Calculated properties

When Na₂ThAs₂ (sodium thorium arsenide) (P3̄m1, no. 164) (biaxially strained by +1.2% in the (112̄0) plane) is calculated with HSE06, the computed lowest direct band-gap energy E_dir is 2.103 eV, the strain energy per atom is 2.076 meV per atom and the avg. in-plane stress (+ = tension) is 1.033 GPa. When SnS2 (P-3m1) is measured, the smallest direct gap is 2.88 eV (optical measurement). When berndtite (SnS₂) (P3̄m1, no. 164) is calculated with DD-r2SCANH, the computed lowest direct band-gap energy E_dir is 3.102 eV. When RbNaMgO₂ (rubidium sodium magnesium oxide) (C2/c, no. 15) (biaxially strained by +1.5% in the (001) plane) is calculated with r2SCAN, the computed lowest direct band-gap energy E_dir is 3.337 eV. When MgGa₂SiN₄ (I4̄2m, no. 121) (biaxially strained by +1.5% in the (001) plane) is calculated with MVS, the computed lowest direct band-gap energy E_dir is 3.718 eV.